Simulation summary

When orthorhombic GaAl2As3 (Imm2, orthorhombic) (pressure: 1 GPa) is calculated with HSE, the calculated Eg is 2.08 eV.
We ran AK13 on rhombohedral Ga3AlPAs3 (R3m, rhombohedral) ((11-20) plane strained biaxially by +2.4%, remaining dimensions unchanged) and found that its calculated Eg is 1.38 eV.
When tetragonal Ti3Pt4 (I4/mmm, tetragonal) (+1.6% [100] uniaxial strain) is calculated with HSEsol, the calculated Eg is 0.00 eV.
When orthorhombic ordered ZnS0.4Te0.6 (Imm2, orthorhombic) is calculated with HSE, the calculated Eg is 1.73 eV.
We ran HSE on In2GaAlAs4 (I-4) (on the lattice of In2GaAlP4) and found that its calculated Eg is 1.95 eV.
When monoclinic Ti2Ni3 (C2/m, monoclinic) (fixed Ti2Pt3 cell) is calculated with r²SCAN, the calculated Eg is 0.00 eV.
When fcc Au is calculated with MS0, the calculated Eg is 0.00 eV. Experimentally, Au (Fm-3m) has a band gap of 0 eV (a metal, no gap).
We ran r²SCAN on TiNbCoSi2 (I-4m2) and found that its calculated Eg is 0.00 eV.
When MgTlO6I (P312) is calculated with HSE, the calculated Eg is 2.03 eV.
When orthorhombic CsRbInBr5 (Pmmm, orthorhombic) is calculated with HSE, the calculated Eg is 3.01 eV.
When orthorhombic WRh2 (Cmcm, orthorhombic) is calculated with PBEsol+DMFT, the calculated Eg is 0.00 eV.
When trigonal Nb2Ta4Mo3 (P-3m1, trigonal) (fixed Nb2W4Mo3 cell) is calculated with HISS, the calculated Eg is 0.00 eV.
When tetragonal Mg2TeF2 (I4/mmm, tetragonal) is calculated with MS2, the calculated Eg is 0.00 eV.
When cubic Ge3P4 (P-43m, cubic) is calculated with GW (G0W0@HSE06), the calculated Eg is 0.97 eV.
When trigonal Ti2WC2Si (P3m1, trigonal) is calculated with GGA-PBEsol, the calculated Eg is 0.00 eV.
We ran WC on Sc2Ni3Pt (R-3m) and found that its calculated Eg is 0.00 eV.
When 2H-YCuO2 (P63/mmc) (+1.6% uniaxial strain along [0001]) is calculated with HSE, the calculated Eg is 4.01 eV. In experiments on unstrained YCuO2 (phase not stated), the optical gap is 3.5 eV.
When monoclinic AgPbBr2Cl (Pm, monoclinic) is calculated with HSEsol, the calculated Eg is 3.70 eV.
We ran MGGAC on rhombohedral Cd5SSe2Te2 (R3m, rhombohedral) and found that its calculated Eg is 0.00 eV.
When RuAl2 (Fddd) (+1.5% uniaxial strain along [010]) is calculated with evGW0@r2SCAN, the calculated Eg is 1.08 eV. Measurements on unstrained RuAl2 (Fddd) find a band gap of 0.3 eV (polycrystal, 95% dense, Arrhenius fit of resistivity above 500 K).
When tetragonal Gd3GaO (P-4m2, tetragonal) is calculated with r²SCAN, the calculated Eg is 0.00 eV.
We ran DD-r2SCANH on monoclinic HgZn2Se3 (Cc, monoclinic) and found that its calculated Eg is 1.54 eV.
We ran HSE on cubic Cu3PSe4 (P-43m, cubic) (biaxial ε∥ = +1%, (001) plane) (remark: doubtful) and found that its calculated Eg is 0.31 eV. Experiment gives unstrained Cu3PSe4 (Pmn21) a band gap of 1.35 eV (optical band gap).
We ran LDA on tetragonal BaLaHf2O6 (P4/mmm, tetragonal) and found that its calculated Eg is 0.00 eV.
We ran HSE on ZrCoNiSi2 (I-4m2) (+1% uniaxial strain along [001]) and found that its calculated Eg is 0.00 eV.
We ran HSE on cubic BaLa3Pd (Pm-3m, cubic) (fixed BaSr3Pd cell) and found that its calculated Eg is 0.00 eV.
When monoclinic Be2Hg4TeSe5 (Cm, monoclinic) is calculated with PBE0, the calculated Eg is 1.71 eV.
We ran GW (G0W0@r2SCAN) on orthorhombic InScO3 (Imma, orthorhombic) (fixed YScO3 cell) and found that its calculated Eg is 2.43 eV.
When stannite Cu2CdSnTe4 (+0.75% [100] uniaxial strain) is calculated with GGA-PBEsol, the calculated Eg is 0.00 eV.
We ran HSE on triclinic CdZnSi2SbP3 (P1, triclinic) (pressure: 8 GPa) and found that its calculated Eg is 1.45 eV.
When tetragonal Mg5InAl (P4/mmm, tetragonal) is calculated with HSE, the calculated Eg is 0.00 eV.
We ran M11 on H2InCl5 (P1) and found that its calculated Eg is 10.12 eV.